First-principles data

[DFT-r2SCAN] wurtzite HgTe in P63mc: elastic constant C44 = 11.13 GPa, Poisson's ratio (Hill average) = 0.348, longitudinal speed of sound in a polycrystal = 2.741 km/s, transverse speed of sound in a polycrystal = 1.322 km/s, elastic Debye temperature = 134.5 K; vs observed: HgTe (F-43m): Poisson's ratio = 0.344 (isotropic average of measured elastic constants), longitudinal speed of sound = 2.76 km/s (298 K); HgTe (sphalerite, F-43m): Debye temperature = 142 K (0 K)
[DFT-PBE] Mg2CuZnO4 in P4mm: volume = 9.8 Å³/atom
[DFT-PBE] CdZnO2 in No. 8, -4.5% (001) biaxial strain: volume = 14.0 Å³/atom
[DFT-PBEsol] InGaSe2 in No. 23, lattice parameters set to InGaTe2 values: calculated band gap = 0.21 eV
[SevenNet-l3i5 (machine-learned potential)] Eu2SeTe in No. 166, +0.8% (0001) biaxial strain: energy relative to the unstrained cell = 0.676 meV/atom, mean in-plane stress, positive in tension = 0.413 GPa
[HSE06@PBE] Ru2GeSi in No. 4, +1.5% (001) biaxial strain (remark: doubtful: the step to a band edge, which was taken from another method's bands, may not hold here): calculated band gap = 0.15 eV; vs observed: unstrained RuSi0.5Ge0.5 (alloy, P213): band gap = 0.2 eV (electrical transport)
[PET-OMat-S (machine-learned potential)] MnInAl in No. 69: lowest optical phonon at the zone centre (negative if imaginary) = 39.52 cm⁻¹
[DFT-PBEsol] cubic aluminum phosphide: static permittivity = 10.5; vs observed: static permittivity = 9.8 (compilation)
[PBEsol0] tin dioxide (SnO2) in No. 154: calculated smallest direct gap = 4.089 eV; vs observed: SnO2 (rutile, P42/mnm): band gap = 3.7 eV
[DFT-PBEsol] CdHgSTe in No. 160: volume = 29.7 Å³/atom
[DFT-PBE] MgZnSe2 in No. 166 (remark: without LO-TO splitting): top optical phonon = 259 cm-1
[r²SCAN+rVV10] Pb2LaNbO6 in No. 25: energy of formation = -2.46 eV/atom
[SevenNet-l3i5 (machine-learned potential)] germanium monoxide (GeO) in No. 64 (remark: doubtful: it includes the strain energy of another functional's geometry): energy of formation = -0.97 eV/atom; vs observed: GeO (phase not stated): formation enthalpy = -261.9 kJ/mol (298 K)
[DFT-PBEsol] VTaSi2 in No. 65: mean Fermi velocity = 5.117 10⁵ m/s
[WC] Cd4S3Se in No. 25, +0.8% (001) biaxial strain: calculated band gap = 0.67 eV
[DFT-PBEsol] Ca2ZrTiO6 in No. 87 (remark: doubtful): mean electron mass = 0.99 m_e